At the hybrid DFT (HSE06) level, GeO$_3$Zn ilmenite shows a volume of 10 Å³/atom.
At the MACE-MPA-0 (machine-learned potential) level, tetragonal FeHf$_3$ (P4/mmm) shows a volume of 19 Å³/atom.
At the PET-MAD-S 1.6 (machine-learned potential) level, monoclinic ordered Cu$_2$SiTe$_{0.5}$Se$_{2.5}$ (Cm) shows a volume of 22 Å³/atom.
According to DFT (r2SCAN), cubic O$_3$Sc$_2$ has a volume of 12 Å³/atom. When it is measured, the volume is 11.96 Å³/atom (diffraction).
At the r2SCAN+D3(BJ) level, triclinic C$_6$H$_{12}$Cl$_2$HgN$_4$Te$_3$ (P$\bar{1}$) shows a volume of 14 Å³/atom.
According to SevenNet-0 (machine-learned potential), hexagonal AuBiEu (P6$_3$/mmc) has a volume of 30 Å³/atom.
At the DFT (r2SCAN) level, trigonal MgSe$_2$Te$_4$Zn$_5$ (P3m1) (under uniaxial strain of +0.75% in the [1$\bar{1}$00] direction) shows a volume of 27 Å³/atom.
At the r2SCAN+rVV10 level, tetragonal CuSb$_3$Zr$_2$ (P$\bar{4}$m2) shows a volume of 22 Å³/atom. Measurements on it find a volume of 22.51 Å³/atom (diffraction).
At the PET-OMAD-S (machine-learned potential) level, hexagonal RbSc$_2$Se$_4$Tl (P$\bar{6}$m2) shows a volume of 26 Å³/atom.
According to MACE-MPA-0 (machine-learned potential), tetragonal GeMgO$_4$Zn$_2$ (I$\bar{4}$2m) has a volume of 13 Å³/atom.
At the DFT (PBEsol) level, triclinic BiCo$_2$Cu$_2$In$_2$Sb (P1) shows a volume of 17 Å³/atom.
According to optB88-vdW, monoclinic C$_4$H$_{21}$NO$_6$ (P2$_1$/m) has a volume of 8 Å³/atom. Measurements on it find a volume of 8.33 Å³/atom (150 K, diffraction).